First-principles data

compound & space group & measured & functional & remark & calculated electronic band gap [eV] \\
\hline
Na2Mg3Mo4O16 & P1 & - & r2SCAN & - & 4.2 \\
orthorhombic Ag1 B1 Hg2 S4 & Pmn2$_1$ & - & r2SCANh & - & 1.6 \\
BiSc6Te5 & C2/m & - & r2SCAN+rVV10 & - & 0.0 \\
Y3GaO6 & R-3 & Y3GaO6 (Cmc21): band gap = 5.49 eV (powder, UV-visible absorption) & HSE06 & - & 5.8 \\
tetragonal strontium dioxide & I4/mmm & - & DD-r2SCANH with spin-orbit coupling & - & 6.4 \\
CaLaCrTiO6 & Cm & - & HSE06 & - & 3.6 \\
triclinic Cu1 Gd3 O6 & P$\bar{1}$ & - & r2SCANh & - & 1.9 \\
orthorhombic ordered MgTe$_{0.75}$S$_{0.25}$ & Pmm2 & - & HSE06 & - & 2.6 \\
monoclinic B3 C4 Lu4 & C2/m & - & r2SCAN & - & 0.0 \\
orthorhombic Nb6 O16 Sr1 & Amm2 & - & r2SCANh & - & 3.0 \\
monoclinic Ge1 Mg1 O8 P2 & C2/m & - & HSE06 & - & 5.5 \\
rhombohedral Cd1 Ga1 P1 S1 & R3m & - & DD-RSH-CAM with spin-orbit coupling & - & 2.3 \\
Ra2PrInSe5 & Cmc21 & - & r2SCAN+rVV10 & 4f levels left out & 1.4 \\
Cu2HgSnTe2S2 & C2 & - & r2SCAN+rVV10 & - & 0.0 \\
monoclinic lithium orthoantimonate & P2/c & - & DD-RSH-CAM with spin-orbit coupling & - & 7.1 \\
ottemannite ditin trisulfide & - & band gap = 1.1 eV (single crystal, 300 K, indirect, XPS and IPES) & HSE06 & - & 1.2 \\